First-principles data

MgMnGe in P6̄2m, #189 by DFT-r2SCAN → largest atom-resolved magnetic moment 3.70 μB, volume magnetization μ0M 0.00 T, Fermi-level spin polarization magnitude 0.0 %, E(lowest non-FM order) − E(FM) -131 meV per magnetic atom [measured: MgMnGe (P4/nmm): ordered moment = 2.9 μB (powder, for Mn, 2 K, neutron diffraction)]